Compound & Symmetry & System & measured & Method & Remark & Highest zone-center phonon [cm-1] \\
\hline
BiInN2 & P4/mmm & - & - & PET-MAD-S 1.6 (machine-learned potential) & without LO-TO splitting & 233 \\
BN & - & sheet, under an in-plane biaxial strain of +2.25% & - & GFN1-xTB (tight binding) & without LO-TO splitting & 1125 \\
P-AuBr & - & uniaxial [100] strain of -3% & - & PBE+D3(BJ) & without LO-TO splitting & 239 \\
monoclinic Zn3Sn2Te5 & C2/m, no. 12 & - & - & PET-MAD-S 1.6 (machine-learned potential) & without LO-TO splitting & 151 \\
hexagonal ordered Sn0.5Si0.5C & P63mc, no. 186 & - & - & PBE & without LO-TO splitting & 856 \\
trigonal Cu3Bi2PS6 & P-3m1, no. 164 & - & - & MACE-MPA-0 (machine-learned potential) & without LO-TO splitting & 322 \\
ZnSnO3 & R3c & +3% biaxial strain in the (0001) plane & - & r2SCAN & without LO-TO splitting & 662 \\
rhombohedral ordered InP0.4As0.6 & R3m, no. 160 & - & - & GFN1-xTB (tight binding) & without LO-TO splitting & 342 \\
rock-salt BaS & Fm-3m, no. 225 & - & highest zone-centre phonon 150 cm⁻¹ (infrared reflection TO mode) & LDA & without LO-TO splitting & 152 \\
hexagonal ordered In0.25Ga0.75N & P63mc, no. 186 & - & - & PBEsol & without LO-TO splitting & 661 \\
cubic Ge & Ia-3, no. 206 & at a pressure of 4 GPa & Ge (diamond, Fd-3m) at ambient pressure: highest zone-centre phonon 300.7 cm⁻¹ (single crystal, 298 K, Raman scattering) & SevenNet-0 (machine-learned potential) & without LO-TO splitting & 213 \\
rhombohedral Sb2Se2Te & R-3m, no. 166 & (0001)-plane biaxial strain: +2% & - & LDA & without LO-TO splitting & 184 \\